compound, space group, system, functional, remark, calculated bandgap energy [eV], observed
Li5HfP3, C2/c, (001)-plane biaxial strain: -2.4%, PBE0@PBE, -, 2.34, -
ordered Ge0.5Si0.5O2, P1, "C2-ordered, unlike-pair fraction 25%", HSE06@PBE, -, 5.61, -
KAu3S2, C2/m, "ε_[001] = +2.25%, uniaxial", PBEsol+D3(BJ), -, 1.16, -
magnesium chloride, P4_2/mnm, -, WC, -, 4.57, MgCl2 (R-3m): band gap 9.2 eV
lead metastannate, P4mm, keeping the PbTiO3 lattice, PBEsol, doubtful, 1.91, "unstrained PbSnO3 (Fd-3m): band gap 2.8 eV (powder, UV-vis diffuse reflectance)"
GeSi3C3Sn, P3m1, -1% biaxial strain in the (0001) plane, GFN1-xTB (tight binding), -, 0.00, -
AgAsBr4, R-3m, -, PBE+D3(BJ), -, 0.00, -
CdBeSeTe, P3m1, -, PBE, -, 0.48, -
Sn2Ge5Se7, C2/m, "ε_[001] = -3%, uniaxial", PBEsol, -, 0.00, -
GaAl2BN4, Pm, external pressure of 3 GPa, HSE06@PBE, -, 4.62, -
ZrWTe4, P2/m, -, r²SCAN+rVV10, -, 0.00, -
Cd3Ga2Ge3C2, P-6m2, external pressure of 3 GPa, MS2, -, 0.00, -
α-germanium telluride, R3m, -, LDA, -, 0.32, "optical gap 0.8 eV (crystalline, approximate absorption edge, probably Burstein-shifted above the true gap)"
ordered CdSe0.5Te0.5, P3m1, -, LDA, doubtful: the gap is so narrow that the bands may be crossed or inverted, 0.07, -
PdNi3SiGe3, Pm, -, SCAN, -, 0.00, -
MgY2GeO6, P4/mmm, -, B3LYP, -, 4.72, -